First-principles data

According to r2SCAN, orthorhombic Cu₂GeTe₃ (Imm2, orthorhombic) (+0.5% uniaxial strain along [001]) has a computed energy gap of 0.0 eV.
According to optB88-vdW, bcc Cu has a computed energy gap of 0.0 eV. As measured, Cu (Fm-3m) has a band gap of 0 eV (a metal, no gap).
At the HSE06 level, Ba6SnO8 (Fm-3m) (+3% biaxial strain in the (001) plane, other dimensions held) shows a computed energy gap of 2.8 eV.
According to HSE06, Ti2V4MoWC4 (Cm) has a computed energy gap of 0.0 eV.
At the HSE06 level, tetragonal URh₂Si₂ (I4/mmm, tetragonal) (+2.4% biaxial strain in the (110) plane) shows a computed energy gap of 0.0 eV.
At the HSE06 level, cubic double perovskite Ba₂ZnWO₆ shows a computed energy gap of 4.5 eV.
At the LDA level, monoclinic InBiSb₂S₃Te₃ (Cm, monoclinic) (Cm order with 67% unlike pairs) shows a computed energy gap of 0.3 eV.
At the GW (G0W0 from r²SCAN) level, triclinic C₁₂H₂₄N₂S₂ (P1̄, triclinic) (at 4.5 GPa) shows a computed energy gap of 4.0 eV.
According to HSE12, UWN4 (P4/mmm) (+1.5% biaxial strain in the (001) plane) has a computed energy gap of 0.0 eV.
According to rev-vdW-DF2, monoclinic SnSe₂ (P2₁/c, monoclinic) has a computed energy gap of 0.7 eV. Experimentally, SnSe2 (P-3m1) has a band gap of 1.02 eV.
According to revM06, monoclinic Mg₂Cd₂TeSe₃ (Pm, monoclinic) has a computed energy gap of 3.7 eV.
At the PBEsol level, monoclinic CrCo₂Se₄ (C2/m, monoclinic) shows a computed energy gap of 0.0 eV.
According to PBEsol, PdTe2 (P-3m1) (+1.5% biaxial strain in the (10-10) plane) has a computed energy gap of 0.0 eV. When unstrained PdTe2 (C6, P-3m1) is measured, the band gap is 0 eV (a metal, no gap).
According to HSE06, KGaSnS4 (I-4) has a computed energy gap of 3.6 eV. When KGaSnS4 (cubic, Pa-3) is measured, the band gap is 2.1 eV.
At the r2SCAN level, tetragonal Na₃CrO₄ (I4̄2m, tetragonal) (remark: doubtful: the gap is so narrow that the bands may be crossed or inverted) shows a computed energy gap of 0.1 eV.
At the LDA level, monoclinic SrAg₂IrF₈ (P2/m, monoclinic) shows a computed energy gap of 0.0 eV.
According to PBEsol, orthorhombic Ir₃Ru₄ (Imm2, orthorhombic) has a computed energy gap of 0.0 eV.
According to M11, tetragonal YScAl₂N₄ (I4̄m2, tetragonal) has a computed energy gap of 7.1 eV.
According to HSE06, monoclinic SnSi₅ (P2/c, monoclinic) (on the lattice of GeSi5) has a computed energy gap of 0.6 eV.
At the r2SCAN level, cubic TaIrCo₄ (F4̄3m, cubic) (+1.5% biaxial strain in the (001) plane, other dimensions held) shows a computed energy gap of 0.0 eV.
According to HSE06+D3, triclinic C₇H₆N₄Se₃ (P1̄, triclinic) (on the lattice of C7H6N4S3) has a computed energy gap of 2.2 eV.
At the PBEsol level, orthorhombic Na₂SnBr₄ (Cmmm, orthorhombic) shows a computed energy gap of 2.5 eV.
According to HSE06+D3, hexagonal LaFCl₂ (P6₃/mmc, hexagonal) (+0.8% biaxial strain in the (0001) plane) (remark: doubtful: two programs disagree under rev-vdW-DF2) has a computed energy gap of 6.0 eV.
At the HSE06 level, tetragonal ThPb (I4₁/amd, tetragonal) shows a computed energy gap of 0.0 eV.